Computed values

ScZrGa2 intermetallic (space group Pmmm, no. 47) by r2SCAN -> theoretical energy gap 0.00 eV
Li2BC2 (space group I4/mmm, no. 139) by r²SCAN+SOC -> density of states within about 0.2 eV of the Fermi energy 0.263 states/eV per atom
ordered Sc0.5Al0.5N (space group P4/mmm, no. 123) by LDA -> theoretical Eg (direct) 0.618 eV
chalcopyrite CuBS2, +0.5% (001) biaxial strain by PBEsol -> theoretical energy gap 1.58 eV [measured: unstrained CuBS2 (I-42d): band gap 3.61 eV (powder, UV-Vis diffuse reflectance)]
C15 Pt2Ca by PET-OMat-S (machine-learned potential) -> K0 126 GPa
willemite-II silicon nitride by CHGNet 0.3.0 (machine-learned potential) -> average volume per atom 9.8 Å^3/atom [measured: Si3N4 (P63/m): volume 10.39 Å³/atom (150 K, diffraction)]
orthorhombic cobalt diantimonide by PBE -> density of states within about 0.2 eV of the Fermi energy 0.307 states/eV per atom
WCu intermetallic (space group Cmme, no. 67) by PBEsol -> density of states at the Fermi energy 0.536 states/eV per atom, ⟨vF⟩ 5.861 10⁵ m/s
SbO2 (space group P42/mnm) by SevenNet-l3i5 (machine-learned potential) -> heat of formation -1.20 eV/atom [measured: Sb2O4 (phase not stated): formation enthalpy -895 kJ/mol (298 K)]
CsCl-type AgSc by PBEsol -> average volume per atom 19.4 Å^3/atom [measured: volume 19.86 Å³/atom (diffraction)]
In2GaBN4 (space group Pm, no. 6) by r2SCAN -> average volume per atom 12.0 Å^3/atom
Mn3ZnTe4 (space group P-43m) by LDA -> average volume per atom 28.1 Å^3/atom
Sc2In2AlN5 (space group C2/m) by r2SCAN -> shortest bond length from In to its first coordination sphere 2.227 angstrom, largest In–ligand distance in the first coordination shell 2.395 angstrom
3C-barium ruthenate by PBEsol -> average volume per atom 12.6 Å^3/atom [measured: BaRuO3 (R-3m): volume 13.78 Å³/atom (diffraction)]
Cs2CuAlBr6 (space group Fm-3m) by r2SCAN -> elastic constant C11 -201.6 GPa, elastic constant C12 146.4 GPa, elastic constant C44 19.49 GPa
bismuth tellurochloride (space group P63mc, no. 186), +0.8% (0001) biaxial strain by GW (G0W0 from LDA) -> theoretical energy gap 1.66 eV [measured: BiTeCl (P63mc): band gap 0.77 eV (an absorption edge that doping may raise slightly, at 5 K, by infrared transmission, on thin flakes)]